DFT results

crystal; space group; theory; atomic volume [Å³/atom]; observed
monoclinic Ga2CrMoO6 (gallium chromium molybdenum oxide); C2/c, #15; r2SCAN+U; 11.3; -
Ca4PtO6; R-3c; r²SCAN; 12.8; volume = 12.87 Å³/atom (296 K, diffraction)